DFT results

| Compound | Space group | Functional | Volume per atom [Å3/atom] | measured |
|---|---|---|---|---|
| C4H14MnN8O6 | P-1 | r2SCAN+rVV10 | 9 | volume 9.39 Å³/atom (293 K, diffraction) |
| pyrochroite Mn(OH)2 | P-3m1 | r2SCAN+U+rVV10 | 9 | volume 8.20 Å³/atom (300 K, diffraction) |